hybrid DFT (HSE06) predicts that monoclinic K4SeS5 (space group Cm) has a theoretical bandgap energy of 2.18 eV. PET-OMat-S (machine-learned potential) gives Mn4ZnAl (space group Cmmm) a K_0 of 189 GPa. DFT (r2SCAN) predicts that hexagonal Ni6Ge2Si (space group P-6) has an average DOS within approximately ±0.2 eV of the Fermi level of 0.340 states/eV per atom. rMS-RPBEl predicts that cubic ZrCu2Zn (space group Fm-3m) has an average volume per atom of 14.7 Å3/atom. Experimentally, it has a volume of 14.75 Å³/atom (diffraction).